| Formula | Symmetry | System | Functional | Volume [Å³/atom] | observed |
|---|---|---|---|---|---|
| Ge$_2$PdYZn | I-4m2 | - | MACE-MPA-0 (machine-learned potential) | 18 | - |
| CdPb$_3$Se$_2$Te$_2$ | R3m | - | r2SCAN meta-GGA | 39 | - |
| BaO$_4$Sr$_3$ | Pm-3m | biaxially strained by +2% in the (001) plane | HISS | 19 | - |
| AgF$_8$LaSr$_2$ | I4/mmm | - | r2SCAN meta-GGA | 16 | - |
| Sc2InAlGa2N6 | Pm | - | DFT (PBEsol) | 10 | - |
| AuBaGe$_2$Zn | I4mm | - | DFT (PBEsol) | 22 | - |
| AlNaSTe | I2$_1$2$_1$2$_1$ | - | DFT (PBEsol) | 27 | - |
| BaGe$_2$MgPt | I-4m2 | - | PET-OMat-S (machine-learned potential) | 23 | - |
| AsLaScTe | R3m | - | DFT (PBEsol) | 26 | - |
| iodine pentafluoride | Cmc2$_1$ | - | r2SCAN+D3(BJ) | 16 | IF5 (C2/c): volume = 15.91 Å³/atom (diffraction) |
| Al$_2$GaGeSr | Imm2 | - | r2SCAN meta-GGA | 22 | - |
| rock-salt strontium oxide | Fm-3m | biaxially strained by +2.4% in the (110) plane | DFT (PBEsol) | 17 | unstrained SrO (Fm-3m): volume = 17.18 Å³/atom (diffraction) |
| Nb$_3$Pd | Pm-3n | - | DFT (PBEsol) | 17 | - |
| BGaNSb | P3m1 | biaxially strained by +1.2% in the (0001) plane | DFT-LDA | 15 | - |
| In2Ga2AlSb5 | R3m | - | DFT-LDA | 30 | - |
| NaSrAlF6 | P312 | - | PET-MAD-S 1.6 (machine-learned potential) | 14 | NaSrAlF6 (Pna21): volume = 12.72 Å³/atom (diffraction) |